First-principles data

Ga₃NBi₂ (P4/mmm, tetragonal) by N12 -> volume 19.9 Å³ per atom
PtRhNi (P3m1, trigonal) by AM05 -> net magnetic moment 0.55 μB per atom
Co₄AgTi₅ (P4/mmm, tetragonal) by rev-vdW-DF2 -> calculated band gap 0.00 eV
PuI₃ (plutonium triiodide), 2D slab by BLYP+U -> electron affinity 3.81 eV
Ti₃Sn (Pm3̄m, cubic), under biaxial strain of -1.6% in the (001) plane by r2SCAN+SOC -> volume 17.8 Å³ per atom
Pd₅Hg (C2/m, monoclinic) by GGA-PBEsol -> mean distance from the Hg site to its 12 nearest neighbours 2.791 Å
LuF₃ (lutetium fluoride) (Pmmn, orthorhombic) by HSE06+BSE (remark: doubtful) -> binding energy of the lowest direct exciton 2.601 eV, energy of the lowest bright exciton 6.216 eV, refractive index at 589 nm with excitons 1.729 [measured: LuF3 (Pnma): refractive index = 1.525 (at 589 nm, only one index listed)]
Ti3C2As (P63/mmc), -2% biaxial strain in the (10-10) plane by r²SCAN -> lattice constant c 16.58 Å, density 5.628 g/cm³, mean distance to the nearest neighbour 2.192 Å, shortest distance from Ti to its first shell of neighbours 2.095 Å, longest distance from Ti to its first shell of neighbours 2.244 Å, strain normal to the (10-10) plane 1.915 %
CuInTe₂ (copper indium telluride) (Pmn2₁, orthorhombic), under biaxial strain of -1.5% in the (001) plane by HISS -> calculated band gap 0.71 eV [measured: unstrained CuInTe2 (I-42d): band gap = 0.95 eV]
AlB₄NP₄ (R3m, rhombohedral), at 5 GPa by r²SCAN -> volume 11.5 Å³ per atom
ScInGaAlSe6 (R3) by WC (remark: doubtful: it includes the strain energy of another functional's geometry) -> formation energy -0.79 eV per atom
Ta₂AuNiCu₂In₂ (P4̄m2, tetragonal) by HSE12s+SOC -> density of states within about 0.2 eV of the Fermi level 0.364 states/eV per atom
CrPd₂ (P2₁/m, monoclinic), under biaxial strain of +2.4% in the (001) plane by GGA-PBEsol -> longest distance from Pd to its first shell of neighbours 2.789 Å, strain normal to the (001) plane -2.817 %
NbFe2 (Fd-3m) by r²SCAN -> bulk modulus 181 GPa
Li2HgSnS2Te2 (Fmm2) by PBEsol+D3(BJ) -> formation energy -0.61 eV per atom
W3SSe5 (Cm) by HSE06+D3(BJ) -> calculated band gap 1.52 eV
Sc₃CoCu₂ (P4/mmm, tetragonal) by LDA -> net magnetic moment 0.01 μB per atom
L12 NbCo₃ (Pm3̄m, cubic), +1.6% [001] uniaxial strain, lateral dimensions fixed by WC -> density of states within about 0.2 eV of the Fermi level 1.016 states/eV per atom, mean Fermi velocity 2.550 10⁵ m/s
Rh₅Cu₂ (Immm, orthorhombic), +1.2% axial strain in the [001] direction by r2SCAN+D3(BJ)-ATM -> calculated band gap 0.00 eV
SnTeS₄ (P2/m, monoclinic) by LDA (remark: doubtful) -> hole mass (harmonic mean over directions) 0.631 m_e
Hf₃SnO₈ (Cmmm, orthorhombic) by GGA-PBEsol (remark: doubtful) -> hole mass (harmonic mean over directions) 0.838 m_e
CaRuO4 (I41/amd) by r²SCAN -> reflectance at 589 nm 14.62 %, refractive index at 589 nm 2.237, extinction coefficient at 589 nm 0.035, refractive index at 193 nm 1.787, extinction coefficient at 193 nm 1.118
MoPd₇ (P6̄m2, hexagonal) by HSE -> formation energy -0.06 eV per atom
In3BN2Sb2 (Pm) by HSE06+D3(BJ) -> formation energy 0.04 eV per atom
AgBC4N4 (P-43m), -1.6% uniaxial strain along [001] by GGA-PBEsol -> volume 18.4 Å³ per atom
Mg4ZnSeTe4 (Cm), +1.5% biaxial strain in the (001) plane by GGA-PBEsol -> mean electron effective mass 0.15 electron masses
Au₃Cd (I4/mmm, tetragonal), +2% [110] uniaxial strain, lateral dimensions fixed by BEEF-vdW -> calculated band gap 0.00 eV
LaSO (Cmce, orthorhombic), under biaxial strain of -3.6% in the (010) plane by r²SCAN -> volume 18.6 Å³ per atom [measured: unstrained LaSO (Cmce): volume = 19.43 Å³/atom (diffraction)]
Tl₂BaPb₂Te₄ (C2/m, monoclinic) by AM05 (remark: doubtful: it includes the strain energy of another functional's geometry) -> formation energy -0.58 eV per atom
C₁₂H₆N₂O₂S₂ (P2₁/c, monoclinic), at 2 GPa by TASK -> calculated band gap 1.18 eV
bcc silver, at 2.5 GPa by r2SCAN-L -> calculated band gap 0.00 eV [measured: Ag (Fm-3m) at ambient pressure: band gap = 0 eV (a metal, no gap)]
cubic CaCrO₃ by r2SCAN+rVV10 (remark: not the ground state) -> net magnetic moment 0.40 μB per atom